Calculated properties

Q: What does PBE give for the (010) surface of InGa3As4 [Cm] (6.2 Å film)?
A: The conduction band minimum below the vacuum level is 4.35 eV.

Task: estimate the PBEsol result for Ir2RuFe6Ni3 [Cmmm].
Answer: density 11.75 g/cm3, mean NN distance 2.443 Å, lattice parameter along the a axis 4.230 Å, lattice constant b 12.69 Å, c-axis lattice parameter 5.248 Å and average distance d$_{avg}$ from Ru to the 10 nearest atoms 2.561 Å

Task: estimate the SevenNet-0 (machine-learned potential) result for Cs$_2$PbSnI$_6$ [Pmc2$_1$].
Answer: heat of formation -1.16 eV per atom

Q: What does HSE06@PBE give for δ-gallium monoselenide?
A: The calculated direct band gap is 1.538 eV.
In experiments on GaSe (P63mc), the band gap is 3.5 eV (film, 1 layer, 77 K, scanning tunnelling spectroscopy).

Task: estimate the revPBE result for the (110) surface plane of NiSi$_2$ (nickel disilicide) [Fm$\bar{3}$m] (7.6 Å film) (remark: doubtful: it includes the strain energy of another functional's geometry).
Answer: surface energy σ 0.98 J/m^2

Task: estimate the LDA result for the (10$\bar{1}$0) surface plane of Sc$_2$In [P6$_3$/mmc] (8.6 Å film).
Answer: work function Φ 3.90 eV

Task: estimate the r2SCAN result for a (010) film of TiMo (about 12 Å thick ({110} on the underlying cubic axes), with Ni for the outermost Ti).
Answer: net magnetization 0.20 μB per atom

Task: estimate the r2SCAN result for ScLaBiFeO$_6$ [R3] (remark: not the ground state).
Answer: net magnetization 0.50 μB per atom

Task: estimate the r2SCAN result for Ge$_7$Si [P3m1].
Answer: lattice parameter along the a axis 3.981 Å and c-axis lattice parameter 13.06 Å

Task: estimate the PBEsol result for CuPt-type InAlP$_2$.
Answer: calculated energy gap 1.27 eV
In the lab, Al0.5In0.5P (alloy, F-43m) shows a smallest direct gap of 2.61 eV (film, 6e+17 carriers per cm³, p-type cladding layer in laser structure, photoreflectance).

Q: What does PBEsol give for the (11$\bar{2}$0) surface plane of PtSeTe [P3m1] (3.9 Å film) (remark: doubtful)?
A: The conduction band minimum below the vacuum level is 4.05 eV.

Task: estimate the PBE+rVV10L+U result for the (10$\bar{1}$0) surface plane of epsilon-titanium(II) oxide (11.4 Å film) (remark: doubtful: it includes the strain energy of another functional's geometry).
Answer: surface energy σ 2.09 J/m^2

Task: estimate the PBE result for the (001) surface plane of rock-salt scandium(III) nitride [Fm$\bar{3}$m] (4.5 Å film).
Answer: calculated energy gap 0.49 eV
In the lab, bulk ScN (Fm-3m) shows a band gap of 0.9 eV.

Task: estimate the HSE06@PBE result for a free-standing 2D crystal of PbI$_2$ (plumbous iodide) [P6$_3$mc] (1 layer).
Answer: valence band maximum below the vacuum level 6.79 eV

Task: estimate the PBEsol result for Pd$_5$Au$_3$ [I4/mmm] (remark: doubtful).
Answer: D(E) averaged from about 0.4 eV below to about 0.4 eV above E$_F$ 0.877 states/eV per atom and mixing energy relative to Au and Pd in the Fm$\bar{3}$m structure -79.31 meV atom⁻¹

Task: estimate the PBE+D3(BJ) result for a sheet of SnNb2S6 [C2/m] (2 layers).
Answer: D(E) averaged from about 0.2 eV below to about 0.2 eV above E$_F$ 0.238 states/eV per atom